Computed values

rhombohedral Cd2S3SeZn2 [#160] was studied in PBEsol, where its hole effective mass mh* harmonically averaged over directions equals 0.303 m₀.

Within PBEsol, orthorhombic titanium nickel germanide TiNiGe [#62] is found to have a lattice constant a of 6.179 Å, a b of 3.712 Å, a lattice parameter c of 7.075 Å, a ρ of 7.336 g/cm³, a mean nearest-neighbour (NN) spacing of 2.425 Å and a shortest Ni–neighbor distance in the first coordination shell of 2.343 Å. Measurements on it find a = 6.244, b = 3.747, c = 7.147 Å (powder, experimental cell quoted from ICSD 53862, on the paper's own axes) and a density of 7.11 g/cm³ (NiTiSi type, 293 K, X-ray density, X-ray diffraction).

Within LDA, hexagonal niobium rhenium molybdenum sulfide NbReMo2S8 [#187] is found to have a DOS near EF (about ±0.4 eV) of 0.402 states/eV per atom.

monoclinic rubidium potassium nickel oxide Rb2K2Ni2O5 [#14] was studied in PBE+U, where its magnetization M equals 0.00 μ_B/atom.

WO2 [P63/mmc] was studied in PBE+D3(BJ), where its calculated VBM–CBM gap equals 1.09 eV.

Within r2SCAN, monoclinic yttrium scandium indium nitride YScIn2N4 [#6] (biaxially strained by +3% in the (001) plane, cell otherwise fixed) is found to have a hole effective mass mh* harmonically averaged over directions of 0.694 m₀ and a direction-averaged in-plane stress σip (positive for tension) of 12.11 GPa.

Within PBE, monoclinic Al2Cd2InO8Sc [#6] (6 GPa) is found to have a volume of 11.9 A^3/atom.

MgCdSn2O6 [R3] (+1% biaxial strain in the (0001) plane) was studied in r2SCAN, where its calculated minimum direct band gap equals 2.178 eV.

Within HSE06, HfO2 [Pca21] (+0.75% biaxial strain in the (001) plane) is found to have a calculated minimum direct band gap of 6.237 eV. As measured, unstrained HfO2 (monoclinic, P21/c) has a smallest direct gap of 5.61 eV (powder, 300 K, diffuse reflectance).

Within PBE, tetragonal tantalum molybdenum nitride TaMoN [#129] ((110) plane strained biaxially by -0.75%) is found to have a calculated VBM–CBM gap of 0.00 eV.

Within LDA, Al2AsN [P4/mmm] (-1.5% uniaxial strain along [100]) is found to have a DOS near EF (about ±0.2 eV) of 0.161 states/eV per atom, a mean magnitude of the group velocity on the Fermi surface of 4.037 10⁵ m/s, an E_strained − E_unstrained of 1.638 meV/atom and an axial stress under uniaxial loading (tensile positive) of -2.662 GPa.

Within MACE-MPA-0 (machine-learned potential), TaNb5N6 [P-6m2] (-1.2% biaxial strain in the (0001) plane) is found to have a volume of 10.7 A^3/atom.

Within EAM (force field), CoNiAl [P3m1] (-1.5% biaxial strain in the (10-10) plane) is found to have an E_strained − E_unstrained of 4.698 meV/atom and a direction-averaged in-plane stress σip (positive for tension) of -4.353 GPa.

Within PET-OMat-S (machine-learned potential), HfPtSi2 [Pmn21] (-1.5% biaxial strain in the (100) plane) is found to have an E_strained − E_unstrained of 4.496 meV/atom and a direction-averaged in-plane stress σip (positive for tension) of -2.968 GPa.

tetragonal potassium tantalum bismuth oxide K3TaBi2O9 [#123] was studied in PBEsol (remark: doubtful), where its DOS near EF (about ±0.4 eV) equals 0.176 states/eV per atom.

Within PBE+U, monoclinic tin iron tungsten oxide Sn2FeWO6 [#12] is found to have a magnetization M of 0.00 μ_B/atom.